Computed values

Experimentally, Cs2SiAs2 (Ibam) has a volume of 35.06 Å³/atom (diffraction). r²SCAN+rVV10 predicts that Cs2SiAs2 in Ibam has a volume of 35.0 Å³/atom. r²SCAN+rVV10 predicts that pyrite-type zinc diselenide has a difference 1/ε∞ − 1/ε0 behind the cooling of 0.0463.